Calculated properties

PET-OMat-S+D3(BJ) (machine-learned potential) run on WS₂ (P6₃/mmc), +3% uniaxial strain along [1-100] finished: volume = 18.0 Å³ per atom [experiment: unstrained WS2 (P63/mmc): volume 17.68 Å³/atom (diffraction)]
r2SCAN+rVV10 run on Sn₃C (P3m1) finished: volume = 23.6 Å³ per atom
MACE-MPA-0 (machine-learned potential) run on BaSn₃O₆ (R3m) finished: volume = 15.5 Å³ per atom
PET-MAD-S 1.6+D3(BJ) (machine-learned potential) run on MgScS₂I (I4̄m2) finished: shear modulus (Hill average) = 17.39 GPa, Young's modulus (Hill average) = 47.09 GPa, elastic constant C11 = 66.40 GPa, elastic constant C12 = 39.50 GPa, elastic constant C13 = 45.74 GPa, elastic constant C33 = 100.5 GPa
DFT-PBEsol run on ZrMoN₂ (P6̄m2) finished: volume = 10.7 Å³ per atom
PET-OMat-S (machine-learned potential) run on InGaO₃ (Cm), -3.6% uniaxial strain along [010] finished: volume = 12.5 Å³ per atom [experiment: unstrained InGaO3 (P63/mmc): volume 11.42 Å³/atom (diffraction)]
PET-OMat-S (machine-learned potential) run on KTlTeCl6 (P42/mmc) finished: volume = 31.1 Å³ per atom
DFT-PBE run on AuCu3-type LaSn₃ finished: mean Fermi velocity = 6.034 10⁵ m/s, shear modulus (Hill average) = 23.37 GPa, Young's modulus (Hill average) = 60.74 GPa, elastic constant C11 = 70.97 GPa, elastic constant C12 = 40.32 GPa, elastic constant C44 = 31.00 GPa [experiment: Young's modulus 64 GPa (nanoindentation), C11 70.5 GPa (295 K, inelastic neutron scattering), C12 42 GPa (295 K, inelastic neutron scattering), C44 33.5 GPa (295 K, inelastic neutron scattering)]
r2SCAN+D3(BJ) run on rock-salt SrO finished: bulk modulus = 96 GPa [experiment: bulk modulus 91 GPa (halite, 298 K, isothermal)]
MS2 run on RuCoNi2Si8 (P2/m) finished: density of states within about 0.4 eV of the Fermi level = 0.260 states/eV per atom
DFT-PBEsol run on LiNiO₂ (C2/m), +3% biaxial strain in the (100) plane (remark: doubtful) finished: lattice constant a = 4.994 Å, shortest distance from Ni to its first shell of neighbours = 1.930 Å, longest distance from Ni to its first shell of neighbours = 2.011 Å
PBE+D3 run on ordered Ge₀.₅Si₀.₅O₂ (C2), -4.5% uniaxial strain along [001] finished: volume = 14.5 Å³ per atom